Calculated properties

Compound; Space group; Theory; Result; observed
Hg2Zn3(CN)4Cl2; Cm; HSE06 hybrid DFT; calculated Eg 3.2 eV; -
tin monotelluride; R3m; HSE06 hybrid DFT; calculated minimum direct band gap 0.32 eV; SnTe (rock salt, Fm-3m): band gap = 0.18 eV